Relaxed structures from a DFT study of interstitial Cr in WS2 (P63/mmc)

They can include metastable forms and reference structures, such as a clean host or a free molecule. Learned potentials proposed many of the starting structures, and made any amorphous part.

A periodic cell (CrS36W18, charge +1, atomic moments summing to 4 μB), relaxed in r2SCAN+rVV10 with forces of up to 0.14 eV/Å left:
55
Lattice="9.5115 0 0 4.7557 8.2372 0 0 0 12.4942" pbc="T T T"
Cr 3.167 1.834 0.407
S 1.504 0.871 1.679
S 4.839 0.873 1.678
S 7.926 0.921 1.67
S 6.347 3.666 1.665
S 9.511 3.664 1.662
S 3.174 3.756 1.679
S 4.759 6.406 1.669
S 7.928 6.406 1.661
S 11.096 6.407 1.665
W 3.167 1.827 3.225
W 6.354 1.842 3.24
W 9.491 1.84 3.24
W 4.773 4.581 3.24
W 7.926 4.576 3.22
W 11.075 4.582 3.237
W 6.34 7.298 3.239
W 9.506 7.299 3.236
W 12.677 7.318 3.225
S 1.59 0.918 4.778
S 4.752 0.918 4.777
S 7.926 0.911 4.795
S 3.171 3.658 4.778
S 6.354 3.669 4.795
S 9.504 3.667 4.795
S 4.752 6.409 4.795
S 7.927 6.399 4.794
S 11.099 6.409 4.793
S 3.171 1.83 7.695
S 6.362 1.838 7.709
S 9.488 1.836 7.709
S 4.774 4.589 7.71
S 7.927 4.576 7.736
S 11.077 4.588 7.709
S 6.335 7.298 7.709
S 9.514 7.298 7.709
S 12.68 7.319 7.734
W 1.556 0.898 9.232
W 4.793 0.897 9.234
W 3.174 3.703 9.234
W 7.929 0.919 9.287
W 6.343 3.662 9.286
W 9.518 3.661 9.285
W 4.761 6.407 9.287
W 7.929 6.414 9.284
W 11.096 6.406 9.286
S 3.169 1.828 10.672
S 6.331 1.822 10.837
S 9.52 1.82 10.836
S 4.745 4.569 10.837
S 7.927 4.575 10.848
S 11.104 4.57 10.838
S 6.338 7.331 10.836
S 9.511 7.329 10.838
S 12.679 7.318 10.85

A periodic cell (CrS76W38, charge +1, atomic moments summing to 4.2 μB), relaxed in r2SCAN+rVV10:
115
Lattice="-11.0967 -8.2372 0 -12.6819 5.4914 0 -6.341 0 -12.4942" pbc="T T T"
S -15.83 -7.306 -10.873
S -23.784 -4.57 -10.902
S -20.615 -4.57 -10.898
S -17.437 -4.575 -10.897
S -14.259 -4.569 -10.898
S -25.358 -1.823 -10.898
S -22.194 -1.828 -10.904
S -19.023 -1.833 -10.902
S -15.851 -1.833 -10.904
S -12.679 -1.823 -10.904
S -9.51 -1.826 -10.898
S -23.774 0.921 -10.902
S -20.608 0.91 -10.898
S -17.439 0.909 -10.898
S -14.273 0.92 -10.904
S -11.105 0.924 -10.899
S -7.947 0.931 -10.874
S -19.023 3.638 -10.874
S -15.855 3.664 -10.897
W -17.437 -6.393 -9.319
W -14.245 -6.39 -9.322
W -25.365 -3.655 -9.338
W -22.197 -3.654 -9.34
W -19.024 -3.66 -9.338
W -15.848 -3.659 -9.338
W -12.677 -3.652 -9.341
W -23.773 -0.91 -9.34
W -20.609 -0.918 -9.34
W -17.435 -0.919 -9.341
W -14.267 -0.912 -9.344
W -11.097 -0.908 -9.339
W -7.935 -0.917 -9.32
W -22.19 1.834 -9.338
W -19.023 1.808 -9.322
W -15.856 1.831 -9.338
W -12.689 1.835 -9.341
W -9.533 1.846 -9.323
W -17.429 4.574 -9.319
S -15.843 -7.314 -7.769
S -20.615 -4.564 -7.771
S -17.436 -4.567 -7.771
S -14.258 -4.562 -7.771
S -11.094 -4.57 -7.78
S -25.352 -1.826 -7.771
S -22.193 -1.827 -7.778
S -19.022 -1.83 -7.779
S -15.848 -1.829 -7.78
S -12.682 -1.822 -7.781
S -9.517 -1.829 -7.772
S -20.613 0.907 -7.771
S -17.433 0.905 -7.771
S -14.271 0.916 -7.78
S -11.11 0.921 -7.772
S -7.935 0.924 -7.769
S -19.024 3.653 -7.768
S -15.848 3.66 -7.771
S -12.685 3.665 -7.779
S -17.435 -6.411 -4.716
S -14.272 -6.405 -4.724
S -11.096 -6.399 -4.726
S -22.185 -3.669 -4.726
S -19.01 -3.667 -4.723
S -15.849 -3.662 -4.714
S -12.687 -3.651 -4.724
S -9.507 -3.653 -4.724
S -20.602 -0.917 -4.723
S -17.438 -0.923 -4.714
S -14.272 -0.916 -4.715
S -11.098 -0.915 -4.716
S -7.927 -0.918 -4.717
S -4.768 -0.92 -4.724
S -19.026 1.825 -4.715
S -15.862 1.817 -4.724
S -12.684 1.821 -4.724
S -9.505 1.818 -4.724
S -14.277 4.568 -4.726
W -12.691 -7.319 -3.176
W -20.587 -4.592 -3.172
W -17.431 -4.581 -3.154
W -14.264 -4.577 -3.157
W -11.097 -4.553 -3.172
W -7.93 -4.579 -3.157
W -22.185 -1.829 -3.175
W -19.023 -1.838 -3.156
W -15.853 -1.834 -3.151
W -12.685 -1.826 -3.154
W -9.51 -1.828 -3.154
W -6.347 -1.835 -3.155
W -17.443 0.906 -3.154
W -14.271 0.914 -3.157
W -11.096 0.915 -3.157
W -7.923 0.909 -3.155
W -4.754 0.91 -3.157
W -15.875 3.645 -3.173
W -12.683 3.648 -3.176
S -14.265 -6.41 -1.598
S -11.097 -6.384 -1.621
S -22.172 -3.677 -1.621
S -19.015 -3.669 -1.596
S -15.847 -3.665 -1.591
S -12.681 -3.654 -1.597
S -9.512 -3.656 -1.597
S -6.346 -3.667 -1.593
S -20.609 -0.92 -1.597
S -17.441 -0.922 -1.591
S -14.269 -0.913 -1.591
S -11.097 -0.912 -1.593
S -7.926 -0.918 -1.59
S -4.762 -0.922 -1.597
S -15.861 1.824 -1.597
S -12.683 1.83 -1.598
S -9.505 1.824 -1.597
S -6.336 1.825 -1.593
S -14.29 4.561 -1.622
Cr -0.002 -0.001 0

A periodic cell (CrS36W18, charge +2, atomic moments summing to 3.3 μB), relaxed in r2SCAN+rVV10:
55
Lattice="9.5115 0 0 4.7557 8.2372 0 0 0 12.4942" pbc="T T T"
S 4.732 0.904 1.441
S 11.092 6.381 1.449
S 1.542 0.897 1.452
S 7.923 0.899 1.452
S 3.144 3.67 1.452
S 6.321 3.671 1.453
S 9.489 3.651 1.473
S 4.731 6.396 1.475
S 7.883 6.383 1.451
W 3.107 1.836 2.981
W 6.346 1.835 2.98
W 9.484 1.814 3.028
W 4.728 4.559 3.026
W 7.896 4.564 3.028
W 11.072 4.563 3.027
W 6.313 7.308 3.027
W 9.485 7.263 2.978
W 12.65 7.309 3.026
S 4.732 0.898 4.409
S 1.565 0.911 4.579
S 7.899 0.911 4.578
S 3.145 3.647 4.581
S 6.319 3.646 4.579
S 9.49 3.652 4.59
S 4.731 6.396 4.587
S 7.91 6.399 4.578
S 11.068 6.397 4.58
Cr 4.739 0.937 6.635
S 9.506 1.849 7.895
S 3.095 1.893 7.923
S 6.399 1.887 7.921
S 4.75 4.598 7.889
S 7.921 4.597 7.893
S 11.091 4.597 7.888
S 6.335 7.343 7.89
S 9.507 7.268 7.922
S 12.677 7.341 7.889
W 4.755 6.432 9.442
W 1.568 0.931 9.461
W 4.755 0.941 9.465
W 7.942 0.932 9.46
W 3.169 3.709 9.462
W 6.342 3.706 9.461
W 9.513 3.687 9.45
W 7.91 6.422 9.461
W 11.114 6.421 9.46
S 3.16 1.857 11.009
S 6.34 1.854 11.01
S 9.507 1.855 11.018
S 4.751 4.607 11.018
S 7.927 4.596 11.018
S 11.087 4.596 11.02
S 6.327 7.337 11.017
S 9.508 7.339 11.01
S 12.685 7.337 11.018

A periodic cell (CrS36W18, charge +2, net moment 4 μB), relaxed in HSE06:
55
Lattice="9.5115 0 0 4.7557 8.2372 0 0 0 12.4942" pbc="T T T"
S 1.612 0.938 1.644
S 4.75 0.916 1.605
S 7.934 0.926 1.623
S 3.165 3.66 1.603
S 6.342 3.664 1.591
S 9.511 3.665 1.61
S 4.762 6.426 1.618
S 7.927 6.41 1.61
S 11.091 6.407 1.61
W 6.324 1.837 3.145
W 4.751 4.562 3.14
W 3.186 1.841 3.166
W 9.512 1.842 3.178
W 7.916 4.572 3.152
W 11.092 4.574 3.156
W 6.351 7.321 3.176
W 9.506 7.321 3.157
W 12.666 7.317 3.169
S 1.597 0.925 4.714
S 4.765 0.92 4.708
S 7.915 0.924 4.703
S 3.179 3.672 4.706
S 6.33 3.66 4.697
S 9.507 3.672 4.709
S 4.754 6.398 4.698
S 7.931 6.402 4.709
S 11.091 6.406 4.709
S 3.175 1.831 7.779
S 6.336 1.836 7.778
S 9.512 1.839 7.789
S 4.76 4.565 7.778
S 7.937 4.577 7.79
S 11.087 4.565 7.782
S 6.352 7.314 7.785
S 9.501 7.317 7.779
S 12.67 7.312 7.773
W 1.6 0.92 9.318
W 4.761 0.916 9.331
W 7.916 0.916 9.311
W 3.174 3.663 9.331
W 6.351 3.665 9.336
W 9.516 3.675 9.348
W 4.755 6.395 9.309
W 7.943 6.4 9.342
W 11.08 6.396 9.322
S 12.655 7.299 10.844
S 3.176 1.83 10.878
S 6.34 1.827 10.878
S 9.505 1.811 10.87
S 4.756 4.572 10.878
S 7.925 4.573 10.896
S 11.102 4.577 10.885
S 6.333 7.311 10.865
S 9.516 7.321 10.882
Cr 14.265 8.236 12.491

A periodic cell (CrS36W18, charge +1, net moment 5 μB), relaxed in HSE06:
55
Lattice="9.5115 0 0 4.7557 8.2372 0 0 0 12.4942" pbc="T T T"
S 1.601 0.93 1.645
S 4.758 0.925 1.63
S 7.91 0.934 1.646
S 3.175 3.665 1.63
S 6.34 3.666 1.629
S 9.513 3.668 1.626
S 4.759 6.387 1.647
S 7.928 6.412 1.625
S 11.097 6.412 1.625
W 3.179 1.838 3.185
W 6.325 1.839 3.187
W 9.508 1.84 3.186
W 4.752 4.561 3.188
W 7.922 4.577 3.174
W 11.095 4.576 3.173
W 6.345 7.318 3.186
W 9.508 7.325 3.173
W 12.672 7.318 3.185
S 1.589 0.921 4.724
S 4.756 0.919 4.73
S 7.924 0.921 4.725
S 3.17 3.665 4.731
S 6.347 3.668 4.733
S 9.513 3.67 4.723
S 4.756 6.407 4.726
S 7.932 6.41 4.723
S 11.095 6.41 4.722
S 3.172 1.827 7.765
S 6.335 1.827 7.764
S 9.51 1.831 7.762
S 4.754 4.567 7.764
S 7.92 4.57 7.755
S 11.097 4.572 7.756
S 6.343 7.316 7.763
S 9.511 7.318 7.757
S 12.677 7.316 7.763
W 1.595 0.919 9.303
W 4.758 0.913 9.315
W 7.922 0.92 9.301
W 3.172 3.661 9.314
W 6.344 3.66 9.313
W 9.514 3.676 9.3
W 4.759 6.397 9.301
W 7.942 6.398 9.301
W 11.088 6.399 9.303
S 9.508 1.849 10.841
S 6.357 7.304 10.842
S 12.665 7.307 10.842
S 3.17 1.826 10.863
S 6.338 1.825 10.862
S 4.754 4.569 10.862
S 7.926 4.572 10.858
S 11.092 4.572 10.858
S 9.509 7.312 10.858
Cr 14.265 8.236 12.491

A periodic cell (CrS36W18, charge -1, net moment 3 μB), relaxed in HSE06 with forces of up to 0.25 eV/Å left:
55
Lattice="9.5115 0 0 4.7557 8.2372 0 0 0 12.4942" pbc="T T T"
Cr 3.148 1.808 0.451
S 1.441 0.838 1.607
S 4.868 0.867 1.655
S 7.923 0.918 1.666
S 6.349 3.663 1.664
S 9.505 3.662 1.65
S 3.187 3.778 1.653
S 4.755 6.409 1.664
S 7.923 6.39 1.651
S 11.092 6.405 1.673
W 6.355 1.844 3.228
W 9.487 1.85 3.219
W 3.183 1.865 3.174
W 4.777 4.586 3.226
W 7.928 4.569 3.21
W 11.074 4.568 3.22
W 6.347 7.287 3.221
W 9.489 7.294 3.221
W 12.678 7.319 3.21
S 1.618 0.933 4.731
S 4.741 0.921 4.746
S 7.93 0.91 4.77
S 3.175 3.665 4.754
S 6.355 3.669 4.772
S 9.503 3.664 4.77
S 4.758 6.417 4.768
S 7.923 6.389 4.77
S 11.091 6.403 4.756
S 3.171 1.837 7.733
S 6.355 1.833 7.736
S 9.487 1.829 7.722
S 4.779 4.591 7.739
S 11.075 4.585 7.735
S 6.328 7.304 7.729
S 9.526 7.298 7.733
S 7.932 4.579 7.775
S 12.677 7.319 7.759
W 1.541 0.895 9.251
W 4.793 0.885 9.257
W 7.931 0.918 9.305
W 9.532 3.636 9.303
W 3.176 3.717 9.266
W 6.346 3.654 9.301
W 4.763 6.413 9.303
W 7.933 6.443 9.297
W 11.094 6.401 9.302
S 3.164 1.846 10.71
S 6.325 1.819 10.849
S 4.758 4.578 10.845
S 7.932 4.58 10.838
S 6.333 7.34 10.85
S 9.528 1.812 10.861
S 11.101 4.572 10.856
S 9.523 7.331 10.853
S 12.679 7.317 10.857

A periodic cell (CrS36W18, net moment 4 μB), relaxed in HSE06:
55
Lattice="9.5115 0 0 4.7557 8.2372 0 0 0 12.4942" pbc="T T T"
S 1.589 0.93 1.638
S 4.759 0.928 1.615
S 7.922 0.934 1.64
S 3.181 3.659 1.625
S 6.333 3.662 1.623
S 9.512 3.67 1.612
S 4.759 6.383 1.633
S 7.933 6.407 1.619
S 11.091 6.41 1.618
W 3.184 1.83 3.181
W 6.322 1.837 3.182
W 9.507 1.863 3.185
W 4.753 4.571 3.185
W 7.926 4.569 3.169
W 11.09 4.57 3.167
W 6.34 7.313 3.178
W 9.508 7.342 3.167
W 12.675 7.31 3.178
S 1.583 0.918 4.722
S 4.759 0.921 4.733
S 7.929 0.917 4.721
S 3.175 3.661 4.726
S 6.341 3.666 4.73
S 9.514 3.679 4.727
S 4.757 6.409 4.725
S 7.936 6.408 4.717
S 11.09 6.409 4.715
S 3.177 1.828 7.772
S 6.331 1.829 7.771
S 9.51 1.828 7.763
S 4.753 4.558 7.761
S 7.926 4.571 7.758
S 11.092 4.576 7.761
S 6.337 7.32 7.767
S 9.508 7.316 7.754
S 12.683 7.319 7.765
W 1.592 0.927 9.31
W 4.759 0.895 9.321
W 7.927 0.924 9.309
W 3.176 3.667 9.321
W 6.341 3.668 9.319
W 9.514 3.666 9.303
W 4.759 6.375 9.302
W 7.944 6.401 9.306
W 11.082 6.407 9.306
S 6.345 7.303 10.848
S 12.677 7.306 10.85
S 3.176 1.827 10.87
S 6.334 1.829 10.869
S 9.508 1.854 10.854
S 4.755 4.566 10.876
S 7.934 4.575 10.865
S 11.086 4.579 10.862
S 9.508 7.309 10.873
Cr 9.509 0.001 12.49

A periodic cell (CrS36W18, charge +4, net moment 2 μB), relaxed in HSE06 with forces of up to 0.15 eV/Å left:
55
Lattice="9.5115 0 0 4.7557 8.2372 0 0 0 12.4942" pbc="T T T"
S 4.757 0.917 1.642
S 3.169 3.661 1.635
S 6.347 3.662 1.633
S 4.757 6.445 1.647
S 1.591 0.935 1.674
S 7.922 0.938 1.67
S 9.513 3.664 1.655
S 7.932 6.408 1.653
S 11.095 6.408 1.653
W 3.181 1.835 3.187
W 6.318 1.836 3.185
W 9.506 1.841 3.216
W 4.752 4.564 3.164
W 7.915 4.569 3.189
W 11.099 4.567 3.189
W 6.349 7.319 3.204
W 9.506 7.322 3.191
W 12.661 7.318 3.203
S 1.603 0.923 4.734
S 4.757 0.922 4.734
S 7.913 0.923 4.732
S 3.189 3.664 4.724
S 6.327 3.664 4.723
S 9.515 3.672 4.738
S 4.758 6.396 4.717
S 7.934 6.403 4.734
S 11.095 6.402 4.735
S 3.171 1.835 7.753
S 6.332 1.834 7.753
S 9.508 1.841 7.771
S 4.751 4.565 7.75
S 7.939 4.572 7.764
S 11.078 4.573 7.764
S 6.353 7.314 7.755
S 9.509 7.316 7.754
S 12.663 7.315 7.753
W 1.605 0.919 9.284
W 4.76 0.915 9.297
W 7.917 0.918 9.284
W 3.167 3.67 9.299
W 6.352 3.668 9.299
W 9.515 3.673 9.324
W 4.759 6.396 9.271
W 7.949 6.401 9.302
W 11.085 6.403 9.3
S 3.171 1.829 10.835
S 6.335 1.829 10.835
S 9.508 1.792 10.84
S 4.754 4.573 10.832
S 6.345 7.299 10.816
S 9.51 7.32 10.846
S 12.673 7.302 10.815
S 7.92 4.575 10.855
S 11.097 4.576 10.852
Cr 0.007 0 12.489

A periodic cell (CrS36W18, net moment 2 μB), relaxed in HSE06 with forces of up to 0.21 eV/Å left:
55
Lattice="9.5115 0 0 4.7557 8.2372 0 0 0 12.4942" pbc="T T T"
Cr 3.087 1.856 0.477
S 1.479 0.839 1.609
S 4.806 0.902 1.637
S 6.346 3.669 1.647
S 9.511 3.659 1.636
S 3.199 3.752 1.612
S 7.929 6.402 1.642
S 7.922 0.919 1.655
S 4.761 6.407 1.65
S 11.098 6.41 1.651
W 3.175 1.836 3.196
W 6.346 1.842 3.203
W 9.492 1.837 3.203
W 4.771 4.591 3.209
W 7.93 4.572 3.189
W 11.087 4.564 3.193
W 6.341 7.289 3.21
W 9.497 7.309 3.203
W 12.682 7.316 3.193
S 1.596 0.917 4.733
S 4.76 0.913 4.737
S 7.926 0.913 4.748
S 3.176 3.662 4.739
S 9.509 3.666 4.745
S 7.938 6.393 4.749
S 11.094 6.401 4.736
S 6.359 3.667 4.75
S 4.756 6.413 4.758
S 4.773 4.583 7.749
S 3.172 1.829 7.752
S 6.359 1.836 7.752
S 9.499 1.833 7.755
S 7.93 4.575 7.776
S 11.08 4.585 7.751
S 6.338 7.306 7.752
S 9.512 7.304 7.753
S 12.681 7.319 7.771
W 1.569 0.903 9.281
W 4.788 0.903 9.282
W 7.931 0.921 9.315
W 3.177 3.696 9.274
W 6.344 3.662 9.314
W 9.522 3.658 9.314
W 4.765 6.405 9.312
W 7.928 6.417 9.315
W 11.096 6.406 9.311
S 3.184 1.835 10.763
S 6.335 1.823 10.857
S 9.518 1.819 10.859
S 4.746 4.57 10.855
S 7.927 4.575 10.862
S 11.106 4.573 10.854
S 6.338 7.33 10.858
S 9.514 7.326 10.857
S 12.68 7.318 10.861

A periodic cell (CrS36W18, net moment 4 μB), relaxed in HSE06 with forces of up to 0.18 eV/Å left:
55
Lattice="9.5115 0 0 4.7557 8.2372 0 0 0 12.4942" pbc="T T T"
Cr 3.118 1.827 0.445
S 1.451 0.834 1.631
S 4.849 0.88 1.663
S 7.927 0.92 1.672
S 6.351 3.666 1.67
S 9.506 3.664 1.657
S 3.192 3.774 1.663
S 4.759 6.409 1.672
S 7.928 6.393 1.656
S 11.094 6.406 1.677
W 6.355 1.84 3.228
W 9.483 1.849 3.227
W 3.185 1.861 3.187
W 4.773 4.586 3.229
W 7.93 4.574 3.214
W 11.078 4.567 3.224
W 6.35 7.276 3.229
W 9.49 7.298 3.225
W 12.68 7.322 3.215
S 1.612 0.926 4.735
S 4.741 0.922 4.75
S 7.928 0.912 4.774
S 3.175 3.661 4.758
S 6.357 3.667 4.774
S 9.502 3.666 4.775
S 4.755 6.413 4.774
S 7.93 6.389 4.776
S 11.091 6.405 4.761
S 3.172 1.83 7.72
S 6.363 1.838 7.732
S 9.492 1.834 7.736
S 4.775 4.588 7.733
S 11.079 4.587 7.733
S 6.338 7.303 7.734
S 9.515 7.3 7.733
S 7.929 4.576 7.759
S 12.681 7.32 7.757
W 1.565 0.904 9.253
W 4.788 0.902 9.251
W 7.929 0.919 9.3
W 3.176 3.696 9.251
W 6.345 3.663 9.297
W 9.519 3.66 9.297
W 4.763 6.409 9.298
W 7.931 6.414 9.296
W 11.097 6.406 9.298
S 3.176 1.833 10.701
S 6.329 1.824 10.839
S 9.521 1.821 10.841
S 4.746 4.57 10.838
S 7.928 4.575 10.848
S 11.106 4.569 10.838
S 6.34 7.332 10.839
S 9.513 7.33 10.838
S 12.681 7.319 10.849

A periodic cell (CrS36W18, charge -2), relaxed in HSE06 with forces of up to 0.11 eV/Å left:
55
Lattice="9.5115 0 0 4.7557 8.2372 0 0 0 12.4942" pbc="T T T"
Cr 3.144 1.831 0.501
S 1.573 0.911 1.57
S 7.934 0.933 1.633
S 4.744 0.952 1.59
S 3.196 3.64 1.578
S 6.331 3.658 1.613
S 9.529 3.663 1.623
S 4.769 6.404 1.624
S 7.936 6.42 1.623
S 11.096 6.402 1.627
W 6.332 1.837 3.17
W 9.507 1.84 3.19
W 4.75 4.569 3.168
W 7.92 4.57 3.156
W 11.094 4.572 3.192
W 6.338 7.315 3.178
W 9.51 7.32 3.185
W 12.678 7.314 3.163
W 3.163 1.813 3.259
S 1.559 0.9 4.743
S 4.778 0.904 4.739
S 7.919 0.907 4.717
S 3.171 3.674 4.74
S 6.347 3.667 4.716
S 9.499 3.672 4.722
S 4.747 6.406 4.716
S 7.929 6.397 4.713
S 11.106 6.413 4.721
S 3.171 1.831 7.767
S 6.358 1.843 7.763
S 9.498 1.837 7.766
S 4.776 4.579 7.769
S 7.931 4.578 7.797
S 11.078 4.582 7.769
S 6.336 7.305 7.765
S 9.513 7.301 7.764
S 12.682 7.322 7.787
W 1.571 0.907 9.296
W 4.78 0.902 9.289
W 7.928 0.929 9.33
W 3.172 3.686 9.296
W 6.342 3.658 9.333
W 9.526 3.651 9.333
W 4.767 6.403 9.329
W 7.926 6.43 9.332
W 11.091 6.404 9.323
S 3.179 1.827 10.873
S 6.32 1.82 10.878
S 9.528 1.814 10.882
S 4.741 4.563 10.877
S 7.928 4.58 10.878
S 11.113 4.569 10.876
S 6.334 7.343 10.88
S 9.515 7.339 10.875
S 12.679 7.319 10.873

A periodic cell (CrS36W18, charge -2, net moment 2 μB), relaxed in HSE06 with forces of up to 0.16 eV/Å left:
55
Lattice="9.5115 0 0 4.7557 8.2372 0 0 0 12.4942" pbc="T T T"
Cr 3.14 1.82 0.442
S 1.456 0.838 1.621
S 4.851 0.874 1.637
S 6.352 3.67 1.643
S 9.51 3.66 1.646
S 3.19 3.772 1.632
S 7.927 6.398 1.648
S 7.916 0.928 1.676
S 4.76 6.398 1.67
S 11.094 6.401 1.669
W 3.163 1.848 3.179
W 9.489 1.85 3.223
W 6.35 1.879 3.229
W 4.798 4.574 3.23
W 7.926 4.572 3.207
W 11.077 4.57 3.216
W 6.349 7.282 3.223
W 9.494 7.289 3.22
W 12.672 7.313 3.21
S 1.603 0.922 4.74
S 4.74 0.922 4.741
S 7.922 0.917 4.768
S 3.175 3.658 4.751
S 6.366 3.676 4.79
S 9.505 3.665 4.771
S 4.758 6.41 4.769
S 7.929 6.392 4.772
S 11.09 6.402 4.755
S 3.197 1.843 7.749
S 6.359 1.842 7.737
S 9.498 1.827 7.731
S 4.782 4.59 7.736
S 11.06 4.595 7.719
S 6.332 7.31 7.73
S 9.516 7.274 7.714
S 7.927 4.575 7.768
S 12.679 7.321 7.762
W 4.819 0.833 9.261
W 1.562 0.9 9.257
W 7.928 0.929 9.302
W 9.528 3.649 9.302
W 6.337 3.663 9.302
W 3.148 3.756 9.26
W 4.769 6.405 9.301
W 7.928 6.429 9.301
W 11.074 6.394 9.302
S 3.197 1.845 10.711
S 6.33 1.827 10.849
S 4.751 4.576 10.85
S 7.927 4.576 10.847
S 9.528 1.813 10.851
S 11.087 4.579 10.867
S 6.335 7.346 10.851
S 9.509 7.306 10.874
S 12.68 7.322 10.854

A periodic cell (CrS36W18, charge -4), relaxed in HSE06 with forces of up to 0.22 eV/Å left:
55
Lattice="9.5115 0 0 4.7557 8.2372 0 0 0 12.4942" pbc="T T T"
Cr 3.157 1.828 0.53
S 1.529 0.887 1.505
S 4.794 0.909 1.516
S 3.184 3.692 1.523
S 7.922 0.945 1.65
S 6.343 3.663 1.605
S 9.523 3.658 1.613
S 4.774 6.395 1.647
S 7.93 6.418 1.615
S 11.091 6.401 1.649
W 3.167 1.833 3.166
W 6.319 1.869 3.192
W 9.514 1.856 3.199
W 4.776 4.544 3.192
W 7.926 4.577 3.169
W 11.08 4.552 3.197
W 6.364 7.306 3.201
W 9.483 7.308 3.2
W 12.677 7.317 3.168
S 1.603 0.924 4.724
S 4.735 0.92 4.724
S 7.916 0.909 4.723
S 3.169 3.646 4.728
S 6.36 3.672 4.745
S 9.496 3.666 4.738
S 4.747 6.405 4.724
S 7.923 6.392 4.738
S 11.106 6.41 4.722
S 3.172 1.831 7.77
S 6.357 1.845 7.761
S 9.496 1.831 7.758
S 4.778 4.577 7.768
S 7.937 4.58 7.803
S 11.081 4.582 7.767
S 6.329 7.307 7.752
S 9.518 7.303 7.76
S 12.678 7.32 7.789
W 1.567 0.899 9.291
W 4.777 0.898 9.29
W 7.926 0.928 9.33
W 9.539 3.638 9.333
W 3.169 3.687 9.297
W 6.342 3.655 9.331
W 4.769 6.404 9.328
W 7.921 6.449 9.326
W 11.086 6.4 9.324
S 3.164 1.83 10.935
S 6.315 1.822 10.881
S 9.536 1.807 10.89
S 4.743 4.563 10.879
S 7.936 4.586 10.867
S 11.115 4.566 10.886
S 9.511 7.344 10.883
S 12.677 7.319 10.876
S 6.335 7.351 10.889

A periodic cell (CrS36W18, charge -4), relaxed in HSE06 with forces of up to 0.18 eV/Å left:
55
Lattice="9.5115 0 0 4.7557 8.2372 0 0 0 12.4942" pbc="T T T"
Cr 3.117 1.786 0.442
S 4.848 0.873 1.638
S 3.183 3.746 1.632
S 6.357 3.688 1.609
S 9.511 3.692 1.612
S 7.949 6.391 1.601
S 1.439 0.831 1.652
S 7.905 0.93 1.674
S 4.765 6.393 1.661
S 11.103 6.401 1.657
W 3.175 1.833 3.169
W 6.349 1.92 3.22
W 9.446 1.929 3.215
W 4.803 4.57 3.215
W 7.943 4.6 3.194
W 11.059 4.578 3.208
W 6.401 7.208 3.216
W 9.491 7.256 3.209
W 12.671 7.3 3.199
S 1.574 0.907 4.698
S 4.752 0.911 4.722
S 7.906 0.91 4.747
S 3.168 3.647 4.731
S 11.103 6.401 4.747
S 6.37 3.699 4.797
S 9.499 3.699 4.786
S 4.75 6.402 4.756
S 7.951 6.381 4.798
S 6.369 1.857 7.734
S 9.462 1.854 7.71
S 11.051 4.582 7.721
S 9.53 7.254 7.723
S 3.209 1.818 7.791
S 4.774 4.585 7.758
S 7.921 4.577 7.774
S 6.353 7.321 7.762
S 12.683 7.327 7.776
W 4.895 0.808 9.272
W 1.483 0.959 9.266
W 7.922 0.953 9.311
W 6.353 3.658 9.315
W 9.503 3.653 9.313
W 3.121 3.752 9.274
W 4.769 6.414 9.31
W 7.965 6.409 9.311
W 11.08 6.376 9.309
S 3.209 1.818 10.692
S 6.35 7.354 10.841
S 6.341 1.841 10.874
S 9.497 1.838 10.893
S 4.747 4.577 10.851
S 7.921 4.581 10.862
S 11.076 4.568 10.885
S 9.53 7.284 10.883
S 12.683 7.326 10.853

A periodic cell (CrS36W18, charge -3, net moment 1 μB), relaxed in HSE06 with forces of up to 0.11 eV/Å left:
55
Lattice="9.5115 0 0 4.7557 8.2372 0 0 0 12.4942" pbc="T T T"
Cr 3.157 1.814 0.442
S 1.466 0.846 1.619
S 4.861 0.863 1.646
S 6.351 3.697 1.609
S 9.5 3.651 1.644
S 3.189 3.771 1.632
S 7.921 6.397 1.642
S 7.9 0.924 1.688
S 4.766 6.401 1.658
S 11.097 6.394 1.655
W 9.489 1.846 3.219
W 3.191 1.858 3.178
W 6.331 1.942 3.225
W 4.811 4.582 3.22
W 7.912 4.573 3.201
W 11.061 4.575 3.21
W 9.5 7.245 3.216
W 6.349 7.284 3.218
W 12.674 7.279 3.206
S 1.617 0.929 4.728
S 4.754 0.9 4.726
S 7.904 0.91 4.747
S 3.173 3.665 4.739
S 6.364 3.704 4.812
S 9.496 3.657 4.763
S 4.762 6.409 4.769
S 7.92 6.388 4.769
S 11.095 6.39 4.757
S 9.495 1.832 7.735
S 11.042 4.61 7.704
S 6.329 7.303 7.733
S 9.516 7.273 7.716
S 6.366 1.833 7.75
S 3.199 1.855 7.764
S 4.778 4.572 7.759
S 7.936 4.583 7.776
S 12.678 7.314 7.768
W 4.829 0.824 9.266
W 1.551 0.894 9.257
W 7.935 0.921 9.308
W 6.37 3.658 9.309
W 9.539 3.661 9.306
W 3.098 3.784 9.268
W 4.765 6.402 9.307
W 7.933 6.436 9.305
W 11.068 6.389 9.306
S 3.202 1.857 10.703
S 6.34 1.817 10.849
S 4.75 4.561 10.84
S 7.937 4.584 10.849
S 9.531 1.813 10.857
S 11.067 4.595 10.893
S 6.331 7.342 10.857
S 9.513 7.305 10.881
S 12.679 7.314 10.857
